fluorite-type Al2Cu (110) (space group Fm-3m), 16.4 Å slab; GGA-PBE; mean distance to the nearest neighbour: 2.500 Å; distance between the film's outermost nuclei: 14.35 Å; shortest distance between two atoms: 2.491 Å
rhombohedral GeSiCSn (space group R3m), neutral tin vacancy (V_{Sn}), 28-atom cell, chemical potentials of the pure elements; GGA-PBE; formation energy: 3.36 eV
orthorhombic yttrium indium nitride YInN2 (space group Cmmm), carbon substitutional on nitrogen (C_{N}) (site 3 of 4), 6.25% C-doped; r2SCAN meta-GGA; lattice constant a: 6.760 Å; lattice constant b: 13.48 Å; lattice constant c: 4.847 Å; mean distance from the doped site to its 6 nearest neighbours: 2.406 Å; change in volume per atom: 0.778 %
trigonal SnWS3Se (space group P3m1), phosphorus substitutional on selenium (P_{Se}), 1 of 4 replaced; DFT-LDA (remark: doubtful: it includes the strain energy of another functional's geometry); substitution energy: 1.02 eV
β-Ga2O3 (space group C2/m), (100) surface, 6.1 Å film; PW91; electron affinity: 5.14 eV [observed: electron affinity 4 eV (single crystal, (100) face, photoemission spectroscopy)]
monoclinic Ni-Cu compound NiCu (100) (space group C2/m), 8.1 Å slab; GGA-PBEsol; magnetic moment: 0.18 μB/atom
hexagonal titania (TiO2) (space group P63/mmc); HSE06 hybrid DFT; theoretical band gap: 4.89 eV [observed: TiO2 (TiO2(B)): band gap 3.0 eV (n-type)]
YSc2In3N6 (space group C2/m); MACE-MPA-0+D3(BJ) (machine-learned potential) (remark: without LO-TO splitting); highest zone-center phonon: 514 cm-1
ordered ScSbSe2Te0.5S0.5, 2D sheet; HSE06 hybrid DFT (remark: doubtful: it includes the strain energy of another functional's geometry); energy of mixing from ScSbSe2Te and ScSbSe2S as such sheets: -3.070 meV/atom
As2S3 (space group P-1), sheet, 2 layers; r2SCAN+D3(BJ); theoretical smallest direct gap: 2.279 eV [observed: bulk As2S3 (phase not stated): smallest direct gap 2.9 eV (single crystal, optical absorption and reflectivity)]
MgZnIn4O8 (space group F-43m); GGA-PBEsol; theoretical band gap: 1.54 eV
YPtCu4 (space group F-43m), neutral Y vacancy, 24-atom cell; GGA-PBEsol; density of states within about 0.4 eV of the Fermi level: 0.411 states/eV per atom
rhombohedral lanthanum tungsten oxide La2WO6 (space group R-3); GGA-PBE; lattice constant a: 6.414 Å; lattice constant c: 15.58 Å; density: 5.003 g/cm³; mean distance to the nearest neighbour: 2.027 Å; shortest distance between two atoms: 1.940 Å
rhombohedral potassium copper bismuth oxide KCuBi2O6 (space group R32); GGA-PBE; largest spin moment on one atom: 0.122 μB
alpha-quartz germanium oxide (0001), 7.6 Å slab; GGA-PBE; electron affinity: 5.75 eV
Sn3Si3CGe5 (space group P3m1), Sb substituting for Ge (site 3 of 5), 1 in 15; GGA-PBEsol; density of states within about 0.4 eV of the Fermi level: 0.178 states/eV per atom